Computed values

MgInGaO₄ in R3m, no. 160 by HSE06 → calculated band gap Eg 3.8 eV
Pb₃CdSe₄ in Pm3̄m, no. 221 by r2SCAN+rVV10 → calculated band gap Eg 0.0 eV
Nd3Au3Bi4 in I-43d by r2SCAN (remark: 4f levels left out) → calculated band gap Eg 0.6 eV
Mg₃MoN₄ in Pmn2₁, no. 31 by HSE06 → calculated band gap Eg 4.3 eV
Ga2Te2S in Imm2 by HSE06 → calculated band gap Eg 2.2 eV
Mg₄CdO₅ in C2/m, no. 12 by HSE06 → calculated band gap Eg 4.4 eV
BaMg₂RhH₈ in P4₂/mmc, no. 131 by r2SCAN → calculated band gap Eg 0.0 eV
SiClF₃ in Cmc2₁, no. 36 by evGW0 → calculated band gap Eg 11.4 eV
hilgardite-1A (Ca₂B₅O₉Cl·H₂O) in P1, no. 1 by HSE06 → calculated band gap Eg 6.9 eV
BPS₄ in I222, no. 23 by HSE06 → calculated band gap Eg 3.1 eV; vs observed: BPS4 (alloy, Ibam): band gap 3.3 eV (UV-vis-NIR spectroscopy)
chalcopyrite ZnSiAs2 in I-42d by HSE06 → calculated band gap Eg 1.8 eV; vs observed: band gap 1.7 eV (chalcopyrite, 300 K, direct)
CaGaGe in P6₃/mmc, no. 194 by r2SCAN → calculated band gap Eg 0.0 eV
CdZn₃Se₄ in P4̄3m, no. 215 by G0W0 with spin-orbit coupling → calculated band gap Eg 2.3 eV; vs observed: CdZn3Se4 (alloy, F-43m): band gap 2.46 eV (film, 15 K, photoluminescence)
Ga₂SnTe in I4̄2d, no. 122 by HSE06 → calculated band gap Eg 0.6 eV
LiNb₂O₅ in Cc, no. 9 by HSE06 → calculated band gap Eg 0.8 eV
Ruddlesden–Popper Sr3V2O7 in I4/mmm by HSE06 → calculated band gap Eg 1.9 eV
Ba3PbCl4F4 in P4mm by GW (G0W0@HSE06) → calculated band gap Eg 7.1 eV
CaYAlO₄ in I4mm, no. 107 by HSE06 → calculated band gap Eg 5.1 eV
In₂Si₂O₇ in C2/m, no. 12 by r2SCAN+rVV10 → calculated band gap Eg 3.6 eV
RbCu₂Br₃ in Cmcm, no. 63 by HSE06 → calculated band gap Eg 3.4 eV
PrInO3 in Pnma by HSE06 (remark: 4f levels left out) → calculated band gap Eg 4.3 eV
Tl₄SeI₂ in Pbam, no. 55 by HSE06 → calculated band gap Eg 1.4 eV
Ba₂MgSi₂O₇ in P4̄2₁m, no. 113 by HSE06 → calculated band gap Eg 6.3 eV; vs observed: Ba2MgSi2O7 (phase not stated): band gap 7.44 eV (approximate, host of Eu-doped phosphor, photoluminescence excitation)
SrCa3Hf4O12 in Pm by HSE06 → calculated band gap Eg 6.1 eV